DFT results

1. O1-cobalt(IV) oxide (P-3m1, #164), sheet, 1 monolayer: optB88-vdW work function Φ 8.09 eV
2. Ge2Si (C2/m), Mn substituting for Si (next to 4 Ge), 12.5% Mn: PBE cell spin magnetic moment 3 μB, maximum site-projected spin moment 3.148 μB
3. rhombohedral Al2CTe (R3m, #160): SevenNet-0 (machine-learned potential) bulk elastic modulus 32 GPa
4. monoclinic Ga2Al2SiO8 (001) (C2/m, #12), 7.5 Å thick film: PBEsol average nearest-neighbor distance 1.795 Å, film thickness measured between the outermost atomic centers 6.761 Å, minimum distance between any two atoms 1.748 Å
5. tetragonal Pb2SSe (110) (P4/mmm, #123), 12.0 Å thick film: PBE EA 3.16 eV
6. hexagonal zirconium(III) nitride (ZrN) (P6_3/mmc, #194), neutral nitrogen self-interstitial (N_i), supercell of 36 atoms, under nitrogen-rich conditions: PBEsol energy of formation 2.76 eV
7. trigonal WSSe (P-3m1, #164), sheet, layer count 4: PBE+D3(BJ) EA 3.59 eV
8. WVO4 (P-6m2): r2SCAN DOS within ~0.4 eV of EF 0.171 states/eV per atom, degree of spin polarisation around EF -42.37 %, maximum site-projected spin moment 0.626 μB
9. trigonal SnGeSe4 (P-3m1, #164), gallium substitutional on germanium (GaGe), sublattice concentration 1/4: PBE+D3(BJ) (remark: doubtful) DOS within ~0.4 eV of EF 0.309 states/eV per atom
10. orthorhombic TiTaSi2 (010) (Immm, #71), 9.1 Å thick film: PBE average nearest-neighbor distance 2.589 Å, film thickness measured between the outermost atomic centers 6.900 Å, minimum distance between any two atoms 2.573 Å
11. MgSb2O6 (P42/mnm), neutral O interstitial, 36-atom cell: r2SCAN largest host-atom relaxation distance 0.721 Å
12. monoclinic Sc2B2S5O (C2, #5): r2SCAN V/N 17.4 A^3/atom
13. rhombohedral Al5P2As3 (11-20) (R3m, #160), 6.0 Å thick film: PBE+D4 EA 5.06 eV
14. monoclinic GaAl4P5 (Cm, #8), cadmium substitutional on aluminum (CdAl) (site 1 of 4), sublattice concentration 1/12: vdW-DF-cx (remark: doubtful: it includes the strain energy of another functional's geometry) substitution energy E_sub 2.10 eV
15. SnGe (P-3m1), (10-10) surface, 7.6 Å film, hydrogen-capped: PET-MAD-S 1.6 (machine-learned potential) surface energy referenced to the bulk and molecular H2 0.322 J m⁻²
16. ZrPtSe4 (P2/m), sheet, 2 layers: PBE+D3(BJ) (remark: doubtful: the cells may differ in a second way, such as a distortion that only some of them made, so their differences needn't come from the stated change) average nearest-neighbor distance 2.558 Å, separation of the outermost nuclei along the surface normal 9.152 Å, avg. interlayer spacing 5.749 Å
17. TiNbRu2 (P4/mmm), (110) surface, 8.7 Å film: PBEsol (remark: doubtful: it includes the strain energy of another functional's geometry) γ_surf 2.58 J m⁻²
18. KMgBi (P4/nmm), (100) surface, 12.2 Å film: r2SCAN average nearest-neighbor distance 3.142 Å, film thickness measured between the outermost atomic centers 9.950 Å, minimum distance between any two atoms 2.819 Å
19. B2 LaHg, sodium substitutional on lanthanum (NaLa), sublattice concentration 1/16: rSCAN (remark: doubtful: it includes the strain energy of another functional's geometry) substitution energy E_sub 0.46 eV
20. orthorhombic Si8CGe7 (Amm2, #38), antimony substitutional on germanium (SbGe) (site 2 of 4), 7.14% Sb-doped: r2SCAN length of lattice vector a 3.877 Å, b lattice parameter 15.27 Å, lattice constant c 10.77 Å, avg. dopant–NN distance (4 neighbors) 2.550 Å, ΔV_atom/V_atom 1.424 %
21. Ge3SSeTe (Cm), (010) surface, 8.0 Å film: HSE06@PBE valence band maximum below the vacuum level 5.18 eV
22. beta-GaS (P63/mmc), sheet, 2 layers: HSE06@PBE valence band maximum below the vacuum level 6.46 eV; vs measured: GaS (P63/mmc): ionisation energy = 6.5 eV (ultraviolet photoemission in ultrahigh vacuum)
23. B1 lithium chloride: HSE06@PBE theoretical band gap 7.87 eV; vs measured: band gap = 9.3 eV (NaCl structure)
24. TiNbN2 (P-6m2), (11-20) surface, 8.7 Å film: PBE (remark: doubtful: it includes the strain energy of another functional's geometry) γ_surf 2.61 J m⁻²
25. iron monoaluminide (FeAl), (110) film, approximately 8 Å thick: r2SCAN DOS within ~0.2 eV of EF 0.644 states/eV per atom, degree of spin polarisation around EF -30.98 %, maximum site-projected spin moment 2.553 μB
26. monoclinic yttrium orthoniobate (YNbO4) (P2_1, #4), neutral vacancy on the niobium sublattice (VNb), 24-atom simulation cell: PBE cell spin magnetic moment 1 μB, maximum site-projected spin moment 0.534 μB
27. trigonal Zn4S3Te (11-20) (P3m1, #156), 5.9 Å thick film: r2SCAN EA 3.34 eV
28. trigonal Ga3SbAs2 (11-20) (P3m1, #156), 6.3 Å thick film: PBE average nearest-neighbor distance 2.513 Å, film thickness measured between the outermost atomic centers 4.980 Å, minimum distance between any two atoms 2.460 Å
29. SnPbSi2Ge4 (Fmm2): PBE DOS within ~0.4 eV of EF 0.073 states/eV per atom
30. trigonal SrMg2N2 (P-3m1, #164), antimony substitutional on magnesium (SbMg), 12.5% Sb-doped: HSE06 (remark: doubtful) cell spin magnetic moment 0.250 μB, maximum site-projected spin moment 0.064 μB
31. orthorhombic aluminium tetraoxycarbide (Al4CO4) (Cmc2_1, #36), fluorine substitutional on oxygen (FO) (site 3 of 3), sublattice concentration 1/16: SevenNet-l3i5 (machine-learned potential) substitution energy E_sub 0.93 eV
32. monoclinic MgSnPb3Se3Te2 (Cm, #8): SevenNet-0 (machine-learned potential) (remark: doubtful: the cell and its end members may not have kept one structure) enthalpy of mixing ΔH_mix from the Cm end members MgPb4Se3Te2 and MgSn4Se3Te2 -0.591 meV per atom